DFT results

* CaLa2Zn3 (space group P4/mmm, #123), neutral Zn vacancy (V_Zn) (next to 8 La), 24-atom supercell: hybrid DFT (HSE06) mean density of states in a window of roughly ±0.4 eV centred on E_F 0.711 states/eV per atom
* Cs2NaTbCl6 (space group Fm-3m, #225): MGGAC (remark: doubtful) calculated largest E_g near the Fermi energy 2.004 eV [experiment: Cs2NaTbCl6 (Fm-3m): optical gap = 5.08 eV (nanostructure, UV-vis absorption)]
* Ni2CuAl2 (space group R3m, #160): DFT-PBEsol bulk modulus B_0 154 GPa
* K2SrSnBr6 (space group R3, #146), neutral native K interstitial (K_i), 30-atom supercell, elemental reference states: hybrid DFT (HSE06) defect formation enthalpy ΔH_f -0.1 eV
* YNiIn2 (space group Cmcm, #63): BLYP cell volume per atom 22 A^3/atom [experiment: volume = 20.52 Å³/atom (diffraction)]
* MgGeO3 ilmenite, substitutional C on the Ge site (C_Ge), 1 in every 8 substituted: DFT-PBEsol calculated largest E_g near the Fermi energy 3.022 eV, calculated ε(lowest unoccupied) − ε(highest occupied) 3.022 eV [experiment: undoped MgGeO3 (Pbca): optical gap = 5.68 eV (polycrystal, 295 K, diffuse reflectance)]
* NaNiO2 (010) surface (space group P21/c, #14), film 9.0 angstroms in thickness: r2SCAN+rVV10 (remark: doubtful: it includes the strain energy of another functional's geometry) surface energy 1.4 J m-2
* Pb4SnS5 (space group C2/m), neutral Sn-on-Pb antisite (site 1 of 2), 30-atom cell: hybrid DFT (HSE06) calculated largest E_g near the Fermi energy 0.639 eV, calculated ε(lowest unoccupied) − ε(highest occupied) 0.639 eV [experiment: undoped Pb0.8Sn0.2S (alloy, Pnma): band gap = 1.22 eV (295 K, diffuse reflectance)]